hafnium tin oxide HfSnO4 (space group P2_1/c, No. 14); GGA-PBE; V/N: 12.7 Å³/atom
sodium cadmium antimonide NaCdSb (space group Pnma, No. 62); PBEsol+D3; theoretical HOMO-LUMO gap: 0.060 eV
TiGe3O8 (space group C2/m, No. 12), N_O (site 2 of 3), 12.5% N substitution; GGA-PBEsol; theoretical maximum bandgap in the neighbourhood of the Fermi energy: 0.530 eV; theoretical HOMO-LUMO gap: 0.529 eV
silicon ditelluride (SiTe2), two-dimensional structure; optB86b-vdW; work function Φ: 5.01 eV
LaSc3Co4Te4 (space group P-43m); GGA-PBEsol (remark: doubtful: it includes the strain energy of another functional's geometry); energy relative to the composition-weighted average of ScCoTe and LaCoTe in their F-43m forms: 62.00 meV per atom
2H-SnS2 (space group P-3m1), P substituting for S, under -1.6% of biaxial strain in the (0001) plane, 5.56% P; PBE0 (remark: doubtful); theoretical maximum bandgap in the neighbourhood of the Fermi energy: 1.245 eV [experiment: undoped SnS2 (CdI2 type, berndtite, P-3m1): band gap 2.2 eV]
wurtzite AlN (space group P63mc), (10-10) surface, 10.9 Å film; MS2; EA: 2.87 eV [experiment: AlN (P63mc): electron affinity 1.9 eV]
4H-zinc(II) sulfide, V_S^0 (site 1 of 2), biaxially strained by +2.4% in the (0001) plane, cell of 32 atoms; GGA-PBE; average displacement of first-nearest-neighbor atoms away from the defect site: -0.093 Å; largest host-atom relaxation distance: 0.689 Å
indium gallium sulfide InGaS2, two-dimensional structure; HSE06@PBE (remark: doubtful); E_vac − E_VBM: 6.94 eV
Sn2SiGe3N8 (space group Pm, No. 6); GGA-PBEsol; B_0: 160 GPa
Hf2P3I3 (space group Pm, No. 6), two-dimensional structure, 2-layer-thick film; PBE+D3(BJ) (remark: doubtful); work function Φ: 4.16 eV
gallium aluminum nitride GaAl5N6 (space group P31m, No. 157); GGA-PBEsol; enthalpy of formation: -1.37 eV per atom
Ta2VC3 (space group Immm); r²SCAN; enthalpy of formation: -0.66 eV per atom
NbWCN (space group P3m1), (11-20) surface, 8.7 Å film; LDA; work function Φ: 4.62 eV
(0001)-oriented beta-tin(IV) nitride surface, 6.9 Å thin film; HSE06@PBE; E_vac − E_VBM: 6.00 eV [experiment: Sn3N4 (Fd-3m): ionisation energy 5.9 eV (film)]
Zr2Si (space group I4/mcm); LDA (remark: doubtful: it includes the strain energy of another functional's geometry); enthalpy of formation: -0.84 eV per atom [experiment: formation enthalpy -210 kJ/mol (298 K)]